DFT results

Within revPBE+D3, corundum-type V2O3 is found to have a longitudinal speed of sound of 8.16 km/s, a transverse speed of sound of 4.37 km/s and a Debye temperature of 677 K. As measured, V2O3 (R-3c) has a longitudinal speed of sound of 7.517 km/s (α-Al2O3 type (trigonal), single crystal, 273 K, Hill average, ultrasonic pulse), a transverse speed of sound of 4.058 km/s (α-Al2O3 type (trigonal), single crystal, 273 K, Hill average, ultrasonic pulse) and a Debye temperature of 580 K.

Within optB86b-vdW, CdO (space group No. 225) is found to have a longitudinal speed of sound of 5.02 km/s, a transverse speed of sound of 2.45 km/s and a Debye temperature of 347 K. As measured, it has a Debye temperature of 255 K (NaCl type, 298 K, diffraction, X-ray Debye-Waller factors).

Within PBEsol, Tl2Ba2CaCu2O8 (space group I4/mmm) is found to have a longitudinal speed of sound of 4.60 km/s, a transverse speed of sound of 2.54 km/s and a Debye temperature of 344 K. As measured, it has a Debye temperature of 255 K (calorimetric, low-temperature limit).

Within PBE+D3, fcc Pb is found to have a longitudinal speed of sound of 2.35 km/s, a transverse speed of sound of 1.07 km/s and a Debye temperature of 113 K. Experiment gives it a longitudinal speed of sound of 2160 m/s, or 2.16 km/s (293 K), a transverse speed of sound of 0.7 km/s (isotropic) and a Debye temperature of 105 K (low-temperature value).

Within PBE, A15 V3Ir is found to have a longitudinal speed of sound of 6.21 km/s, a transverse speed of sound of 3.43 km/s and a Debye temperature of 474 K. In experiments on V3Ir (Pm-3n), the Debye temperature is 445 K (calorimetric, specific heat).

rutile MnF2 (space group P42/mnm) was studied in r2SCAN+D3 (remark: D3 may have made this false), where its longitudinal speed of sound equals 5.84 km/s, its transverse speed of sound equals 2.64 km/s and its Debye temperature equals 364 K. Experiment gives it a longitudinal speed of sound of 5.742 km/s (rutile, 293 K, Hill average of single-crystal constants, pulse ultrasonic), a transverse speed of sound of 2.802 km/s (rutile, 298 K, isotropic Hill average from single-crystal elastic constants, ultrasonic pulse) and a Debye temperature of 397.5 K (rutile, 298 K, from elastic constants, from Hill average sound velocities at room temperature, ultrasonic pulse).

AuBe5-type ZrNi5 (space group F-43m) was studied in optB86b-vdW, where its longitudinal speed of sound equals 6.07 km/s, its transverse speed of sound equals 3.25 km/s and its Debye temperature equals 468 K. Experimentally, it has a Debye temperature of 485 K (AuBe5 type).

KI (space group No. 225) was studied in PBE+D3, where its longitudinal speed of sound equals 2.60 km/s, its transverse speed of sound equals 1.42 km/s and its Debye temperature equals 126 K. Experiment gives it a longitudinal speed of sound of 2.496 km/s (NaCl structure, polycrystal, derived from elastic constants and density, VRH average), a transverse speed of sound of 1.382 km/s (rock salt, single crystal, 295 K, Hill average of single-crystal constants, ultrasonic pulse) and a Debye temperature of 132 K (cubic).

cubic BaSnO3 (space group Pm-3m) was studied in BEEF-vdW, where its longitudinal speed of sound equals 6.02 km/s, its transverse speed of sound equals 3.61 km/s and its Debye temperature equals 485 K. When it is measured, the longitudinal speed of sound is 6373 m/s (cubic, ceramic, ultrasonic pulse-echo), the transverse speed of sound is 3.82 km/s (polycrystal, 95% dense, 295 K, ultrasonic pulse-echo) and the Debye temperature is 522 K (cubic, ceramic, from elastic constants, about 95% dense, ultrasonic pulse-echo).

Within LAK, BaMn2P2 (space group No. 139) is found to have a longitudinal speed of sound of 4.53 km/s, a transverse speed of sound of 2.60 km/s and a Debye temperature of 300 K. Experiment gives it a Debye temperature of 348 K (ThCr2Si2-type tetragonal, single crystal, calorimetric, low-temperature heat capacity).

Within r2SCAN+D4, PbTaSe2 (space group No. 187) is found to have a longitudinal speed of sound of 3.26 km/s, a transverse speed of sound of 1.59 km/s and a Debye temperature of 162 K. Experiment gives it a Debye temperature of 161 K (from the low-temperature heat capacity, on a single crystal).

half-Heusler TiCoSb (space group No. 216) was studied in revPBE, where its longitudinal speed of sound equals 5.65 km/s, its transverse speed of sound equals 3.18 km/s and its Debye temperature equals 406 K. Measurements on it find a longitudinal speed of sound of 5.699 km/s, a transverse speed of sound of 3.237 km/s and a Debye temperature of 417 K (half-Heusler, from elastic constants, sound velocity measurement).

Within vdW-DF2, Mn5Si3-type Zr5Si3 is found to have a longitudinal speed of sound of 6.12 km/s, a transverse speed of sound of 3.55 km/s and a Debye temperature of 429 K. Measurements on it find a Debye temperature of 434 K (calorimetric, low-temperature specific heat).

SmPd2Al3 (space group No. 191) was studied in revPBE, where its longitudinal speed of sound equals 5.24 km/s, its transverse speed of sound equals 2.94 km/s and its Debye temperature equals 368 K.

Within MS2, fcc Sr is found to have a longitudinal speed of sound of 2.80 km/s, a transverse speed of sound of 1.56 km/s and a Debye temperature of 131 K. In experiments on it, the longitudinal speed of sound is 2760 m/s (fcc, 298 K), the transverse speed of sound is 1520 m/s and the Debye temperature is 147 K (compiled low-temperature limit).

Heusler Pd2HfAl was studied in r2SCAN, where its longitudinal speed of sound equals 4.34 km/s, its transverse speed of sound equals 1.48 km/s and its Debye temperature equals 197 K. In experiments on it, the Debye temperature is 182 K (polycrystal, calorimetric, T³ term of the low-temperature heat capacity).